Computed values

TaCo2 in Fd-3m
functional: LDA
volume: 11.9 Å³/atom
experiment: volume = 12.59 Å³/atom (diffraction)

HfVSe₄ in Cmmm, no. 65, under uniaxial strain of +1% in the [100] direction
functional: PET-OMat-S (machine-learned potential)
volume: 23.9 Å³/atom

CaFe₂P₂ in I4/mmm, no. 139
functional: GGA-PBEsol
volume: 13.8 Å³/atom
experiment: volume = 14.84 Å³/atom (diffraction)

GeSi₃ in Pm, no. 6
functional: GFN1-xTB (tight binding)
volume: 22.5 Å³/atom